DFT results

HISS gives RhIn2 (space group Fm-3m) (remark: without LO-TO splitting) a highest optical phonon frequency at Γ of 168 cm⁻¹.
MACE-MPA-0 (machine-learned potential) predicts that Ir₄P₄Te₃S (space group No. 146) (remark: without LO-TO splitting) has a highest optical phonon frequency at Γ of 364 cm⁻¹.
PET-OMAD-S+D3(BJ) (machine-learned potential) gives Cl (space group No. 64) (pressurized to 2 GPa) (remark: without LO-TO splitting) a highest optical phonon frequency at Γ of 460 cm⁻¹. In experiments on Cl (Cmce) at ambient pressure, the highest zone-centre phonon is 540 cm⁻¹ (15 K, Raman spectroscopy).
GFN1-xTB (tight binding) predicts that In₄P₂AsSb (space group No. 156) ((0001) biaxial strain, ε∥ = -3%, ε⊥ = 0) (remark: without LO-TO splitting) has a highest optical phonon frequency at Γ of 369 cm⁻¹.
rVV10 predicts that NbSnSeTe₃ (space group No. 156) (remark: without LO-TO splitting) has a highest optical phonon frequency at Γ of 249 cm⁻¹.
WC gives LaSe₂ (space group No. 12) (remark: without LO-TO splitting) a highest optical phonon frequency at Γ of 215 cm⁻¹.
r2SCAN gives Sc₆WO₁₂ (space group No. 148) (+3.6% shear, axes [11̄00] and [0001]) (remark: without LO-TO splitting) a highest optical phonon frequency at Γ of 842 cm⁻¹.
HSE06 predicts that MgTe (space group F-43m) (remark: without LO-TO splitting) has a highest optical phonon frequency at Γ of 238 cm⁻¹. As measured, MgTe (phase not stated) has a zone-centre TO phonon of 235 cm⁻¹ (300 K, Raman spectroscopy).
SevenNet-0 (machine-learned potential) gives Pd3Cu5 (space group Cmmm) (+2.4% uniaxial strain along [001]) (remark: doubtful: it relaxed to a cell whose proportions differ from the given one's by over 8%; without LO-TO splitting) a highest optical phonon frequency at Γ of 219 cm⁻¹.
HSE06 predicts that ordered Mg₀.₅Zn₀.₅La (space group No. 123) (remark: without LO-TO splitting) has a highest optical phonon frequency at Γ of 187 cm⁻¹.
MACE-MPA-0 (machine-learned potential) gives Pb₃C₂Ge (space group No. 44) (remark: without LO-TO splitting) a highest optical phonon frequency at Γ of 401 cm⁻¹.
r2SCAN gives Pd₅AuAg₂ (space group No. 10) (remark: without LO-TO splitting) a highest optical phonon frequency at Γ of 205 cm⁻¹.
PET-OMAD-S (machine-learned potential) predicts that Cu4TiTe4 (space group I-42m) (remark: without LO-TO splitting) has a highest optical phonon frequency at Γ of 273 cm⁻¹.
Stillinger-Weber (force field) gives Cd₂HgZnS₄ (space group No. 160) (ε_[11̄00] = +1%, uniaxial) (remark: without LO-TO splitting) a highest optical phonon frequency at Γ of 440 cm⁻¹.
LDA gives ScGe₂ (space group No. 63) (remark: without LO-TO splitting) a highest optical phonon frequency at Γ of 284 cm⁻¹.
r2SCAN+D3(BJ) gives Cl3F (space group Cmc21) (at 6 GPa) (remark: without LO-TO splitting) a highest optical phonon frequency at Γ of 504 cm⁻¹.
LDA+SOC predicts that Sr2PtH4 (space group I4/mmm) (-1% biaxial strain in the (001) plane) (remark: without LO-TO splitting) has a highest optical phonon frequency at Γ of 2001 cm⁻¹.
PET-OMAD-S (machine-learned potential) gives MgHg₂Cd₂S₅ (space group No. 44) (at the lattice parameters of MgHg₂Zn₂S₅) (remark: without LO-TO splitting) a highest optical phonon frequency at Γ of 417 cm⁻¹.
PET-OMat-S (machine-learned potential) gives BaZnGa (space group No. 44) (remark: without LO-TO splitting) a highest optical phonon frequency at Γ of 139 cm⁻¹.
PBEsol gives CuAgHgSnS4 (space group I-4) (+2.25% biaxial strain in the (001) plane) (remark: without LO-TO splitting) a highest optical phonon frequency at Γ of 320 cm⁻¹.
rev-vdW-DF2 predicts that AlAs (space group No. 129) (remark: without LO-TO splitting) has a highest optical phonon frequency at Γ of 381 cm⁻¹. As measured, AlAs (zinc blende, F-43m) has a highest zone-centre phonon of 363 cm⁻¹ (Raman).
r2SCAN predicts that ordered Ga₀.₅Al₀.₅P (space group No. 156) (+2.4% shear, axes [11̄00] and [0001]) (remark: without LO-TO splitting) has a highest optical phonon frequency at Γ of 444 cm⁻¹.
PET-OMAD-S (machine-learned potential) gives Ti3MgC (space group Pm-3m) (on the lattice of Ti3AlC) (remark: without LO-TO splitting) a highest optical phonon frequency at Γ of 696 cm⁻¹.
PBEsol predicts that Be2CdZnTe4 (space group I-4) (remark: without LO-TO splitting) has a highest optical phonon frequency at Γ of 474 cm⁻¹.
r2SCAN gives HgSiN2 (space group I-42d) (remark: without LO-TO splitting) a highest optical phonon frequency at Γ of 932 cm⁻¹.
MACE-MPA-0 (machine-learned potential) gives Pd₃In₂ (space group No. 164) (remark: without LO-TO splitting) a highest optical phonon frequency at Γ of 165 cm⁻¹.
MACE-MPA-0 (machine-learned potential) gives ScO₂ (space group No. 2) (remark: without LO-TO splitting) a highest optical phonon frequency at Γ of 1008 cm⁻¹.
PBEsol predicts that ZnAl (space group No. 166) (remark: without LO-TO splitting) has a highest optical phonon frequency at Γ of 283 cm⁻¹.
vdW-DF-C09 predicts that SrCaSb (space group No. 139) (remark: without LO-TO splitting) has a highest optical phonon frequency at Γ of 217 cm⁻¹.
HSE06 gives GePb₅C₂ (space group No. 156) (remark: without LO-TO splitting) a highest optical phonon frequency at Γ of 700 cm⁻¹.
HSE06+D3(BJ) predicts that InBi (space group No. 129) (remark: without LO-TO splitting) has a highest optical phonon frequency at Γ of 137 cm⁻¹.
PET-OMAD-S (machine-learned potential) predicts that SrAgTeCl (space group P4/nmm) (remark: without LO-TO splitting) has a highest optical phonon frequency at Γ of 228 cm⁻¹.